formula & symmetry & case & theory & remark & result & measured \\
\hline
MgAg$_2$ intermetallic & Cmcm & - & MACE-MPA-0 (machine-learned potential) & without LO-TO splitting & top optical phonon 222 cm⁻¹ & - \\
ZnPtF6 & R-3 & +1% uniaxial strain along [11-20] & r2SCAN & doubtful: the differences between the cells may be largely numerical noise or rounding & theoretical smallest direct gap 2.677 eV & - \\
Br4 Si1 & P-43m & - & HSE06@PBE & - & theoretical band gap 4.71 eV & - \\
anti-NiAs-type NbN & - & - & PBEsol & - & lowest optical phonon at the zone centre (negative if imaginary) 176.6 cm⁻¹ & - \\
RuCo intermetallic & R-3m & using the RuIr cell parameters & WC & - & net moment 0.71 μB per atom & - \\
titanium molybdenum sulfide TiMoS$_4$ & P-6m2 & - & GFN1-xTB (tight binding) & doubtful: it relaxed to a cell whose proportions differ from the given one's by over 8% & volume 17.6 Å³ per atom & - \\
ordered In$_{0.5}$Ga$_{0.5}$As$_{0.75}$P$_{0.25}$ & P3m1 & (10-10) in-plane biaxial strain of +3% & GFN1-xTB (tight binding) & - & energy relative to the unstrained cell 14.96 meV/atom; mean in-plane stress, positive in tension 3.180 GPa & - \\
θ-Al2O3 & C2/m & -1% biaxial strain in the (001) plane & SevenNet-0+D3(BJ) (machine-learned potential) & - & volume 9.3 Å³ per atom & unstrained Al2O3 (C2/m): volume 9.37 Å³/atom (diffraction) \\
ordered TaMoS$_{3.5}$Se$_{0.5}$ & P3m1 & (0001) in-plane biaxial strain of +1.5% & LDA & doubtful & density of states within about 0.4 eV of the Fermi level 0.336 states/eV per atom & - \\
potassium sodium aluminum fluoride K$_2$NaAlF$_6$ & Fm-3m & - & PET-OMat-S (machine-learned potential) & - & volume 14.1 Å³ per atom & volume 13.36 Å³/atom (diffraction) \\
indium scandium oxide InScO$_3$ & C2/m & 5 GPa & HSEsol & - & theoretical smallest direct gap 4.729 eV & - \\
platinum silicide Pt$_2$Si & P6$_3$/mmc & 20 GPa & r2SCAN & - & density of states within about 0.2 eV of the Fermi level 0.404 states/eV per atom & - \\
ordered PtNiGe$_{0.5}$Si$_{1.5}$ & Pm & (100) in-plane biaxial strain of +1% & PBE & - & volume 14.3 Å³ per atom & - \\
molybdenum tin sulfide MoSn$_3$S$_8$ & R-3m & (11-20) in-plane biaxial strain of -3.6% & r2SCAN+rVV10 & - & net moment 0.17 μB per atom & - \\
GdIr$_4$Sn$_6$ intermetallic & I-42m & - & PBE+U & - & volume 22.0 Å³ per atom & - \\
Al3As3N8 & P-6 & at 15 GPa & LDA & - & lattice constant a 7.801 Å; lattice constant c 2.949 Å; density 4.463 g/cm³; mean distance to the nearest neighbour 1.733 Å; mean distance from the As site to its 4 nearest neighbours 1.770 Å & - \\